Computed values

formula & space group & system & method & remark & computed smallest direct gap [eV] & experiment \\
\hline
AuP₂SbSe₆ & C2, No. 5 & constrained to the AgP₂SbSe₆ lattice & r²SCAN+D3(BJ) & - & 1.377 & - \\
NaAgIBr & R3m, No. 160 & - & HSE06@PBE & - & 3.122 & - \\
SiGe & Cm, No. 8 & - & SCAN & - & 1.210 & - \\
Ru₄Ge₃C & R3, No. 146 & ε = +1.5% along [0001], all other strain components zero & WC & doubtful: the gap is so narrow that the bands may be crossed or inverted & 0.150 & - \\
cubic ZrO2 & Fm-3m & - & PBEsol0 & - & 6.112 & ZrO2 (monoclinic, P21/c): smallest direct gap 5.3 eV (electron energy loss spectroscopy) \\
Ge₃SSeTe & Cm, No. 8 & shear strain of +6.75% between the [010] and [001] directions & PBE0@PBE & - & 1.330 & - \\
HgNCl & P2₁/c, No. 14 & under 4 GPa & GLLB-SC & - & 2.464 & - \\
BeZn3O4 & Cm & - & DFT (LDA) & - & 1.669 & - \\